DFT results

Hg2Ni3O8 in C2/m by r2SCAN+U -> volume 11 Å³/atom
Cr2VBO6 in P-1 by DFT (r2SCAN) -> energy of formation -2.5 eV/atom
O5Sc2Sr2 in C2/m, monoclinic by DFT (r2SCAN) -> net moment 0.0 μB/atom
Al4O12Si3 in P-1, triclinic by DFT (r2SCAN) -> energy of formation -3.1 eV/atom
Sr4IrO6 in R-3c by DFT (r2SCAN) -> shear modulus 51 GPa, Young's modulus 133 GPa
hafnium titanate (HfTiO4) in P-1, triclinic by hybrid DFT (HSE06) -> energy of formation -3.4 eV/atom; vs observed: HfTiO4 (orthorhombic alpha-PbO2 type, disordered, Pbcn): formation enthalpy -2034 kJ/mol (powder, 298 K, oxide-melt solution calorimetry with tabulated oxide enthalpies)
KNaLi4Sb2 in R-3m, (0001) surface by r2SCAN+rVV10 (remark: may be polar) -> surface energy 0.6 J/m2
O6PdV2 in C2/c, monoclinic by r2SCAN+U+rVV10 -> net moment 0.0 μB/atom
AgCu2S2TaTe2 in Cmm2, orthorhombic by DFT (r2SCAN) -> bulk modulus 33 GPa
Ta2SiO7 in C2/c by DFT (r2SCAN) -> energy of formation -3.0 eV/atom
BiTaO5 in Cc by DFT (r2SCAN) -> net moment 0.0 μB/atom
Rb3SbTe4 in I-43m by hybrid DFT (HSE06) -> calculated least direct gap 1.26 eV
As4Be2SiSn in I-4, tetragonal by DD-RSH-CAM with spin-orbit coupling -> calculated band gap 1.2 eV
Ge4MgO24Sr8Ta3 in Pm-3m, cubic by DFT (r2SCAN) (remark: the magnetic order is undecided) -> largest atomic moment 0.13 μB, magnetisation 0.02 T, size of the spin polarisation at Fermi level 99 %
CaGe3La in Cmcm, orthorhombic, (170) surface by DFT (r2SCAN) -> work function 3.6 eV
CsGdOs4Si4 in P4/mmm by DFT (r2SCAN) (remark: the magnetic order is undecided) -> largest atomic moment 7.05 μB, magnetisation 0.00 T, size of the spin polarisation at Fermi level 0.00 %, lead of parallel spins over the best other order -3 meV per magnetic atom